Crystal & Space group & System & Method & Remark & net magnetization [μ_B/atom] & experiment \\
\hline
MoVS4 & P-6m2, hexagonal & biaxially strained by +1.5% in the (0001) plane, cell otherwise fixed & GGA-PBEsol & - & 0.11 & - \\
Sr2HfRuO6 & C2/m, monoclinic & +4.5% biaxial strain parallel to (001) & MS2 & - & 0.20 & - \\
RuIr & Pm-3m, cubic & - & AM05 & - & 0.00 & - \\
TbH2 & Fm-3m & -2.25% biaxial strain in the (111) plane, other dimensions held & LDA (VWN) & not the ground state & 1.97 & - \\
Mg2ZrVS6 & R3, rhombohedral & - & r²SCAN & - & 0.10 & - \\
MnS & P63/mmc, hexagonal & at 7.5 GPa & DFT-LDA & - & 0.00 & - \\
CuCdZn4O6 & Cm & - & HSE & - & 0.08 & - \\
Fe2Ni5 & R-3m & +1.5% biaxial strain in the (11-20) plane & r²SCAN & - & 1.30 & - \\
NiPSe3 & R3, rhombohedral & - & HSE & - & 0.00 & - \\
CrAl2N3 & Pmmn, orthorhombic & at the lattice parameters of TiAl2N3 & GGA-PBE & - & 0.49 & - \\
MnZn & Pm-3m, cubic & - & GGA-PBE & not the ground state & 1.41 & - \\
CsFe2SiAs & I4mm, tetragonal & biaxially strained by +1.5% in the (001) plane, cell otherwise fixed & GGA-PBEsol & - & 0.47 & - \\
EuYNi2B8 & I4/mmm & - & PBE+U & - & 0.58 & - \\
TaVO4 & Pmn21, orthorhombic & - & r²SCAN & - & 0.33 & - \\
TaNbMo2Co8 & P3m1 & - & GGA-PBEsol & doubtful & 0.10 & - \\
SrNiCd & Pnma, orthorhombic & - & GGA-PBE & - & 0.00 & - \\
FePd & R-3m & -3% biaxial strain in the (0001) plane, other dimensions held & GGA-PBE & - & 1.55 & unstrained Fe0.5Pd0.5 (alloy, Fm-3m): saturation moment per atom = 1.604 μB \\
cubic perovskite SrVO3 & - & -1.5% biaxial strain parallel to (110) & GGA-PBE & doubtful & 0.07 & - \\
MnFe2Co4Ni5 & Pmm2, orthorhombic & - & DFT-LDA & - & 1.39 & - \\
CuFeCoAu & Pmm2, orthorhombic & -0.8% biaxial strain parallel to (001) & GGA-PBE & - & 1.15 & - \\
Mn2PCl & P3m1 & spins ferromagnetic & r²SCAN & - & 1.80 & - \\
Sn2FeTaO6 & P4/mmm & - & GGA-PBEsol & - & 0.33 & - \\
VTe2 & - & sheet, at the lattice parameters of CrTe2 & DFT-LDA & - & 0.15 & - \\
TaCrN2 & P4/mmm, tetragonal & - & r²SCAN & - & 0.71 & - \\
L21 Cu2CoSn & - & - & DFT-LDA & not the ground state & 0.12 & - \\
Ti2VSnSe8 & P-3m1 & -2.4% biaxial strain in the (0001) plane & GGA-PBE & - & 0.09 & - \\
CaNi4S8 & R-3m & - & DFT-LDA & not the ground state & 0.00 & - \\
Li3FeN2 & Ibam & +3.6% shear strain between [001] and [100] & rSCAN & - & 0.39 & - \\
Hf2Ti2CrN5 & I4mm & - & r²SCAN & - & 0.04 & - \\
MoCoSi & F-43m, cubic & at the lattice parameters of HfCoSi & GGA-PBEsol & - & 0.26 & - \\
Sr2FeCuO6 & Fm-3m & - & SCAN & - & 0.49 & - \\
CdCoO2 & R-3m & - & GGA-PBEsol & - & 0.76 & - \\